Calculated properties

Q: What does PBEsol give for wurtzite GaAs [P63mc] (+4.5% shear strain between [0001] and [11-20])?
A: The frequency of the lowest Γ-point optical mode (negative values denote imaginary frequencies) is 53.69 cm⁻¹.

Q: What does PBEsol give for monoclinic ZrTiGeSi3 [C2]?
A: The average DOS within approximately ±0.2 eV of the Fermi level is 0.348 states/eV per atom, the G_Hill is 100.8 GPa, the polycrystalline Young's modulus (Hill) is 243.5 GPa, the polarization-averaged intraband plasma energy is 5.190 eV, the direction-averaged ρλ is 12.76 10⁻¹⁶ Ω m² and the ν_VRH is 0.208.

Task: estimate the r2SCAN result for monoclinic BaCuBSe3 [C2/m].
Answer: calculated band-gap energy 1.05 eV

Task: estimate the TPSS result for hexagonal VSe [P6_3/mmc] (under biaxial strain of -1.6% in the (0001) plane) (remark: not the ground state).
Answer: total magnetic moment per atom 1.35 μ_B/atom

Task: estimate the PBEsol result for tetragonal Ni2STe [P-4m2] (lattice fixed to that of Cu2STe) (remark: without LO-TO splitting).
Answer: ω_max(Γ) 327 cm⁻¹

Q: What does MS1 give for cubic Gd2Rh6BC [Fm-3m]?
A: The heat of formation is -0.57 eV atom⁻¹.

Task: estimate the MACE-MPA-0 (machine-learned potential) result for MnRhCoSi [F-43m].
Answer: G_Hill 69.15 GPa, polycrystalline Young's modulus (Hill) 186.6 GPa, C11 256.9 GPa, C12 181.2 GPa, C44 103.5 GPa and ν_VRH 0.349

Task: estimate the r2SCAN result for orthorhombic Rb2In4IClBr4 [Cmmm].
Answer: calculated band-gap energy 2.09 eV

Measurements on In (I4/mmm) find a plasma energy of 10.9 eV (unrestricted Drude plus two-Lorentz fit).
Task: estimate the PBEsol result for In [R-3m].
Answer: average DOS within approximately ±0.2 eV of the Fermi level 0.517 states/eV per atom, polarization-averaged intraband plasma energy 9.798 eV, Drude plasma frequency for light polarized in the basal plane 9.520 eV, c-axis Drude plasma frequency 10.33 eV, direction-averaged ρλ 7.457 10⁻¹⁶ Ω m² and ρλ perpendicular to the c-axis 7.864 10⁻¹⁶ Ω m²

Measurements on unstrained AgAlO2 (3-layer polytype, R-3m) find a highest zone-centre phonon of 711 cm⁻¹ (powder, Raman).
Q: What does r2SCAN give for hexagonal AgAlO2 [P6_3/mmc] (+2.25% shear, axes [11-20] and [0001]) (remark: without LO-TO splitting)?
A: The ω_max(Γ) is 807 cm⁻¹.

Task: estimate the PBEsol result for orthorhombic ZnGa2O4 [Imma].
Answer: conduction-band effective mass 0.22 mₑ

Task: estimate the PBEsol result for Hf3ZrRh2 [P4/mmm] (on the lattice of Hf3TaRh2).
Answer: room-temperature resistivity 34.4 μΩ-cm